According to r2SCAN+D3(BJ), SiO2 in Ibam (at a pressure of 6 GPa) (remark: without LO-TO splitting) has a highest-frequency Γ mode without LO–TO splitting of 1073 cm⁻¹. When SiO2 (P42/mnm) at ambient pressure is measured, the highest zone-centre phonon is 966.2 cm⁻¹ (Raman).
At the r²SCAN level, C54 TiSi2 in Fddd (-1.2% biaxial strain in the (001) plane) shows a lowest q = 0 optical phonon frequency ν_opt (minus sign if imaginary) of 200.5 cm⁻¹.
According to HSE06, Ba2La2O2Se3 in C2/m has a Hill shear modulus of 21.19 GPa, an isotropic Young's modulus in the Voigt–Reuss–Hill (VRH) scheme of 54.44 GPa, a highest zone-center phonon frequency of the computed cell of 529.9 cm⁻¹, a Poisson's ratio νH in the Hill approximation of 0.284, an isotropic aggregate VP of 3.603 km s⁻¹ and a speed of sound (shear waves, polycrystal) of 1.978 km s⁻¹.
According to MS2, CaHe2SnF6 in Fm-3m (remark: doubtful: it includes the strain energy of another functional's geometry) has a formation energy from the elements of -2.4 eV per atom.
At the r2SCAN+rVV10 level, Mn3HgTe4 in P1 (+3% uniaxial deformation along [010], cell otherwise fixed) shows a net magnetization of 0.0 μ_B/atom.
At the PBEsol level, PtTe5 in P2/m shows a formation energy from the elements of -0.2 eV per atom.
According to PET-MAD-S 1.6 (machine-learned potential), Cu2In2STe2Se in P1 has a formation energy from the elements of -0.5 eV per atom.
At the rVV10 level, HfZrTiS6 in P3m1 (-1.5% [11-20] uniaxial strain) shows an avg. transverse strain εT of 0.298 %.